DFT results

HgZn4STe4 (Cm) by r²SCAN => unit-cell edge length a 7.419 Å, b-axis lattice constant 4.293 Å, c lattice constant 17.75 Å, mass per unit volume 5.959 g/cm^3, mean NN distance 2.576 Å, avg. distance from Hg to its 4 NNs 2.776 Å
Fe3Si (Fm-3m), Cu substituting for Si, 12.5% Cu by GGA-PBEsol => unit-cell edge length a 5.539 Å, mean dopant-site bond length (CN = 8) 2.433 Å, change in average atomic volume 0.560 %
rock-salt CTa (Fm-3m) by r²SCAN => unit-cell edge length a 4.468 Å [experiment: a = 4.455 Å]
intermetallic MnCo5Ga2 (I4/mmm) by GGA-PBEsol => unit-cell edge length a 4.003 Å, c lattice constant 11.21 Å, mass per unit volume 9.042 g/cm^3, mean NN distance 2.431 Å, shortest nearest-neighbor distance 2.419 Å
La2Zr2O7 (Fd-3m), H substituting for O (next to 4 La), 1 in 28 by HSE => unit-cell edge length a 10.75 Å, mean dopant-site bond length (CN = 4) 2.361 Å, change in average atomic volume -0.947 %
Ti3ZnC2 (P63/mmc), Mg substituting for Ti (3-fold site), 1 in 24 by r²SCAN => unit-cell edge length a 3.067 Å, c lattice constant 18.61 Å, mean dopant-site bond length (CN = 3) 2.227 Å, change in average atomic volume 0.589 %
Ti8Al2C3N3 (P3m1), Nb substituting for Ti (site 4 of 8), 4.17% Nb by r²SCAN => unit-cell edge length a 3.028 Å, c lattice constant 23.53 Å, mean dopant-site bond length (CN = 3) 2.162 Å, change in average atomic volume 0.326 %
SSe2TeZn4 (Amm2), point defect Hg_Zn (next to 2 Se and 2 Te), substitution level 1/16 by r²SCAN => unit-cell edge length a 4.062 Å, b-axis lattice constant 8.138 Å, c lattice constant 11.48 Å, mean dopant-site bond length (CN = 4) 2.664 Å, change in average atomic volume 1.638 %
VFeIrPt (Pmmm) by r²SCAN (remark: doubtful) => unit-cell edge length a 3.698 Å, b-axis lattice constant 3.822 Å, c lattice constant 3.893 Å
La3Mn2Sb3O14 (R-3m), Sn substituting for Sb, 1 in 6 by r²SCAN => unit-cell edge length a 7.543 Å, c lattice constant 17.79 Å, mean dopant-site bond length (CN = 6) 2.064 Å, change in average atomic volume -0.713 %
Ge9SiSn2 (P3m1), point defect Sb_Sn (site 1 of 2), substitution level 1/8 by r²SCAN => unit-cell edge length a 4.128 Å, c lattice constant 20.10 Å, mean dopant-site bond length (CN = 4) 2.653 Å, change in average atomic volume 0.541 %
MoAl5 (P6322), Au substituting for Mo, 1 in 8 by r²SCAN => unit-cell edge length a 4.871 Å, c lattice constant 8.903 Å, mean dopant-site bond length (CN = 12) 2.837 Å, change in average atomic volume 0.715 %
intermetallic BaPdMnGa (Cm) by r²SCAN => unit-cell edge length a 7.780 Å, b-axis lattice constant 4.492 Å, c lattice constant 6.278 Å, mass per unit volume 6.126 g/cm^3, mean NN distance 2.755 Å, avg. distance from Pd to its 6 NNs 2.649 Å
CsCl-type CaPd by r²SCAN => unit-cell edge length a 3.506 Å, mass per unit volume 5.647 g/cm^3, mean NN distance 3.036 Å, shortest nearest-neighbor distance 3.036 Å [experiment: a = 3.518 Å (cP2)]
ZrVRh6 (P4/mmm) by r²SCAN => unit-cell edge length a 3.850 Å, c lattice constant 7.723 Å
Ag2Cr2O7 (C2/m) by r²SCAN => unit-cell edge length a 7.337 Å, b-axis lattice constant 9.062 Å, c lattice constant 4.884 Å